First-principles data

r2SCAN gives IrFeBaAs2 in #119 an atomic volume of 21.3 Å³/atom.
r2SCAN gives Sc3CuAl3Si2 in P-62m an atomic volume of 16.7 Å³/atom.
r2SCAN gives ZrSc5N6 in #12 an atomic volume of 11.5 Å³/atom.
r2SCAN gives Sn6Ru4Ba in #121 an atomic volume of 22.0 Å³/atom.
r2SCAN+U predicts that CuNi3O6 in Cmmm has an atomic volume of 9.2 Å³/atom.
r2SCAN+rVV10 predicts that C24H21F2NO3 in #1 has an atomic volume of 9.1 Å³/atom.
r2SCAN+rVV10 gives FrHPo in #38 an atomic volume of 37.7 Å³/atom.
r2SCAN gives UCd2MgO6 in #14 an atomic volume of 12.5 Å³/atom.
r2SCAN predicts that LuCeSe2 in #166 has an atomic volume of 24.6 Å³/atom.
r2SCAN+rVV10 predicts that CdXeF10B2 in #14 has an atomic volume of 13.6 Å³/atom.
r2SCAN gives AuCu6Ge2 in #71 an atomic volume of 13.4 Å³/atom.
r2SCAN gives Sn2Zn2Mg2La in #166 an atomic volume of 22.9 Å³/atom.
r2SCAN gives RuScY2 in #44 an atomic volume of 24.2 Å³/atom.
r2SCAN gives Li3InB2O6 in #14 an atomic volume of 9.7 Å³/atom. As measured, it has a volume of 9.67 Å³/atom (diffraction).
r2SCAN gives RhSi3As2 in #1 an atomic volume of 18.0 Å³/atom.
r2SCAN predicts that Cu3Ca in #166 has an atomic volume of 15.8 Å³/atom.